DFT results

compound	space group	functional	remark	calculated bandgap energy [eV]	measured
tribarium tungstate	Fm-3m, no. 225	HSE06	-	4.12	-
IrP₃O₉	P-1, no. 2	HSE06	-	4.26	-
lead polonide	Fm-3m, no. 225	HSE06	without spin-orbit coupling	0.65	-
CaCdO₂	P4/mmm, no. 123	r2SCAN0	-	2.95	Cd0.5Ca0.5O (alloy, Fm-3m): optical gap 2.83 eV
V₂Se₃	C2/m, no. 12	HSE06	-	0.31	-
Na3OI	Pm-3m	HSE06	-	3.47	-
Bi₃AsTe₆	Pm, no. 6	HSE06	without spin-orbit coupling	0.77	-
CsCl-type ScZn	-	r2SCAN	-	0.00	-
Sr₆La₂Al₅Ta₃O₂₄	R-3m, no. 166	HSE06	-	5.10	-
barium copper tin selenide	Ama2, no. 40	an optimally tuned hybrid with spin-orbit coupling	-	1.83	band gap 1.72 eV (orthorhombic)
AlGe	P-1	r2SCAN	-	0.00	-
InAl₂P₃	Cc, no. 9	DD-RSH-CAM with spin-orbit coupling	-	2.44	-
Ca3PN	Pm-3m	HSE06	-	1.63	-
HfNF	P2₁/c, no. 14	G0W0 with spin-orbit coupling	-	4.02	-
AlTe	P63/mmc	HSE06	-	1.47	-
zinc molybdenum oxide	P2/c, no. 13	DD-r2SCANH with spin-orbit coupling	-	4.01	band gap 3.22 eV (wolframite)